Calculated properties

At the DFT-r2SCAN level, L12 LaPd3 [Pm-3m] shows an electronic density of states near the Fermi level (within about 0.2 eV) of 0.232 states/eV per atom, an avg. Fermi velocity vF of 7.873 10⁵ m/s, a modulus of rigidity (Hill average) of 47.15 GPa, a modulus of elasticity (Hill average) of 125.0 GPa, an elastic modulus C11 of 176.1 GPa and an elastic modulus C12 of 91.30 GPa. At the HSE06+D3 level, C19H14F6N2 [P-1] (at 0.5 GPa) shows an a-axis length of 8.997 angstrom, a lattice constant b of 8.884 angstrom, a c-axis length of 11.24 angstrom, a calculated density of 1.595 g/cm^3, a mean nearest-neighbour (NN) spacing of 1.188 angstrom and a smallest first-neighbour distance of carbon of 1.076 angstrom. When C19H14F6N2 (P-1) is measured, a = 8.858, b = 9.351, c = 11.404 Å (single crystal, 90 K, single-crystal X-ray diffraction, on the paper's own axes). At the DFT-PBEsol level, Pd2CuSn [P4/mmm] (at 4 GPa) shows a minimum optical phonon frequency ω_min at the Γ point (imaginary modes negative) of 108.4 1/cm. At the TASK level, C4H5BrN2O [P-1] (remark: doubtful) shows an electron effective mass of 3.87 m0. According to LAK, In3BN2As2 [Pmm2] (remark: doubtful: it includes the strain energy of another functional's geometry) has a formation energy from the elements of 0.25 eV/atom. According to DFT (LDA), MnRh2Ga [Fm-3m] (spins tetrahedral) has a max. atomic spin moment ms of 3.396 Bohr magnetons and an E − E(FM start) of 52.69 meV per Mn atom. According to DFT-HSE06, MoRuSi [P-6m2] has a V/N of 13.7 Å³/atom. According to GW (G0W0@r2SCAN), MgLa2Te4 [R-3m] has a calculated lowest direct band-gap energy E_dir of 2.735 eV.